Simulation summary

hexagonal ScMg2Se3F (space group P-6m2), biaxially strained by -1.5% in the (0001) plane | DFT (PBE) | V/N 18.3 Å3/atom
1T-TaSe2 (space group P-3m1) | DFT-LDA | V/N 20.5 Å3/atom; vs measured: TaSe2 (P63/mmc): volume = 21.58 Å³/atom (diffraction)
monoclinic HfTiNb2N4 (space group P2/m), biaxially strained by -0.75% in the (001) plane | PET-MAD-S 1.6 (machine-learned potential) | V/N 10.6 Å3/atom
wurtzite SiGe (space group P63mc) | GFN1-xTB (tight binding) | V/N 23.2 Å3/atom
cubic SnO (space group F-43m) | DFT-LDA | V/N 18.8 Å3/atom; vs measured: SnO (P4/nmm): volume = 17.46 Å³/atom (diffraction)
Sc2O3 (space group P-3m1) | DFT (PBE) | V/N 11.3 Å3/atom; vs measured: Sc2O3 (Ia-3): volume = 11.89 Å³/atom (296 K, diffraction)
rhombohedral Cs4HfZrI12 (space group R-3m), biaxially strained by -2% in the (10-10) plane | DFT (PBEsol) | V/N 41.5 Å3/atom
tetragonal PbTiO3 (space group P4mm), biaxially strained by +0.8% in the (001) plane | DFT (PBEsol) | V/N 12.5 Å3/atom; vs measured: unstrained PbTiO3 (P4mm): volume = 12.63 Å³/atom (diffraction)